First-principles data

CsCl-type SrO
functional: DFT-r2SCAN
volume: 14.9 Å³ per atom
measured: SrO (Fm-3m): volume 17.19 Å³/atom (298 K, diffraction)

CdBeSSe (Pmc2$_1$, orthorhombic)
functional: PET-OMAD-S (machine-learned potential)
volume: 20.4 Å³ per atom

BTe (R-3m)
functional: r2SCAN+D3(BJ)
volume: 20.7 Å³ per atom

AlLa$_3$O (Pm-3m, cubic)
functional: DFT-PBEsol
volume: 24.5 Å³ per atom

ThNa$_2$Sb$_2$ (P-3m1, trigonal)
functional: DFT-r2SCAN
volume: 31.7 Å³ per atom

chalcopyrite GaCuSe$_2$, +1.6% [100] uniaxial strain
functional: r2SCAN+D3(BJ)-ATM
volume: 21.6 Å³ per atom
measured: unstrained GaCuSe2 (I-42d): volume 21.76 Å³/atom (293 K, diffraction)

CuAgPd (P3m1, trigonal)
functional: r2SCAN+D3(BJ)
volume: 14.3 Å³ per atom

Ga$_4$In$_2$PAs$_5$ (Pmm2, orthorhombic), -3.6% [001] uniaxial strain
functional: SevenNet-l3i5+D3(BJ) (machine-learned potential)
volume: 23.9 Å³ per atom

AlY$_2$Si$_2$ (Immm, orthorhombic)
functional: HISS
volume: 20.1 Å³ per atom
measured: volume 20.17 Å³/atom (diffraction)

Sn$_4$Mn$_4$InLi$_3$ (I4mm, tetragonal)
functional: DFT-HSE06
volume: 22.1 Å³ per atom

AlIn$_3$As$_2$P$_2$ (Fmm2, orthorhombic)
functional: DFT (LDA)
volume: 24.5 Å³ per atom

Pb$_5$S$_4$Te (R-3m, rhombohedral), (11-20) biaxial strain, ε = -1%
functional: PBE0
volume: 27.7 Å³ per atom

SnPb$_3$S$_2$Se$_2$ (Cmmm, orthorhombic)
functional: DFT-r2SCAN
volume: 27.6 Å³ per atom

AgMgRbTe$_2$ (I-4m2, tetragonal), +1% [001] uniaxial strain
functional: DFT (LDA)
volume: 29.3 Å³ per atom

CsScS2O8 (P-3m1)
functional: SevenNet-0 (machine-learned potential)
volume: 18.0 Å³ per atom

PtCoW (Imm2, orthorhombic), +1% [010] uniaxial strain
functional: PET-OMat-S (machine-learned potential)
volume: 14.0 Å³ per atom